DFT results

Crystal & Symmetry & System & Method & Remark & Result & expt. \\
\hline
ordered TiI2.5Br0.5 & Amm2 & +2% equibiaxial strain in (001) & r2SCAN+D3(BJ) & - & strain-induced change in total energy 3.301 meV per atom; mean in-plane normal stress in the tension-positive convention 0.813 GPa & - \\
Pt6GeSi2 & Cmcm & - & GGA-PBEsol & - & formation energy from the elements -0.63 eV/atom & - \\
Ce2 H4 Se1 & R-3m & - & r²SCAN & - & formation energy from the elements -1.05 eV/atom & - \\
ordered In0.4Ga0.6As0.2Sb0.8 & R3m & - & HSE06 & - & calculated electronic band gap 0.17 eV & - \\
NbPdNO & P4/nmm & on the lattice of NbNiNO & BEEF-vdW & - & average DOS within approximately ±0.2 eV of the Fermi level 0.390 states/eV per atom & - \\
In1 O6 Sc3 & Cm & - & SevenNet-0 (machine-learned potential) & - & Hill shear modulus 45.93 GPa; E_Hill 124.0 GPa; Hill-averaged Poisson ratio 0.349; polycrystalline longitudinal elastic wave velocity vl 6.620 km s⁻¹; polycrystalline shear wave velocity 3.186 km s⁻¹; elastic Debye temperature θD 457.2 K & - \\
B4 Nb1 & Immm & - & PBEsol+DMFT & - & maximum dynamically screened moment of a d shell in the paramagnetic state 0.082 Bohr magnetons; largest instantaneous d-shell magnetic moment 1.686 Bohr magnetons; quasiparticle mass renormalisation 1.071 & - \\
ordered Ba0.5Ca0.5HfO3 & Amm2 & - & GGA-PBEsol & doubtful & hole effective mass (harmonic mean over directions) 1.750 m_0 & - \\
Ca1 Cd1 Si2 Zn1 & I-4m2 & - & LDA & - & average DOS within approximately ±0.2 eV of the Fermi level 0.296 states/eV per atom & - \\
C4H4TlI3N2 & P-1 & - & LDA & doubtful: it includes the strain energy of another functional's geometry & formation energy from the elements -0.19 eV/atom & - \\
Al1 Mo5 W3 & Imm2 & - & r²SCAN & - & volume 15.6 Å³ per atom & - \\
AGSe & Aem2 & - & MS1 & doubtful: it includes the strain energy of another functional's geometry & energy difference ΔE with respect to the I-42d ordered configuration 43.64 meV per atom & - \\
Hf3ZrO8 & Cc & - & r²SCAN & - & volume 9.9 Å³ per atom & - \\
Au1 In4 La12 Ni1 & P-62m & - & GGA-PBEsol & - & formation energy from the elements -0.38 eV/atom & - \\
YWF6 & Fm-3m & - & r²SCAN & - & formation energy from the elements -3.04 eV/atom & - \\
Sc5In4Ge & P4/mmm & - & TM & - & average DOS within approximately ±0.2 eV of the Fermi level 1.034 states/eV per atom & - \\
Se2 Te1 Zn3 & I-4m2 & under uniaxial strain of +3% in the [100] direction, other dimensions fixed & WC+SOC & - & effective mass of electrons 0.06 m_0 & - \\
Si1 Sm2 Zn1 & P4/mmm & - & GGA-PBEsol & doubtful & average DOS within approximately ±0.2 eV of the Fermi level 4.160 states/eV per atom & - \\
uranium trisilicide & Pm-3m & biaxially strained by +1.5% in the (001) plane, cell otherwise fixed & HSE06 & - & calculated electronic band gap 0.00 eV & unstrained USi3 (Pm-3m): band gap 0 eV (a metal, no gap) \\
La2Si2O7 & C2/m & at 10 GPa & G0W0+BSE & doubtful & binding energy Eb of the lowest-energy direct exciton 0.821 eV & - \\
C3H9Br2IS & C2/c & under 2 GPa & HSE06 & - & min. optical phonon freq. at Γ (imag. as negative) 11.07 cm^-1 & - \\
Nb1 Rh2 Zr2 & Immm & - & HSE06 & - & calculated electronic band gap 0.00 eV & - \\
B1 Nb1 Rh3 & Pm-3m & - & GGA-PBEsol & - & volume 13.3 Å³ per atom & - \\
HfSnSe4 & P-3m1 & +2% biaxial strain in the (0001) plane, other dimensions held & GW (G0W0 from PBE) & - & calculated electronic band gap 1.10 eV & - \\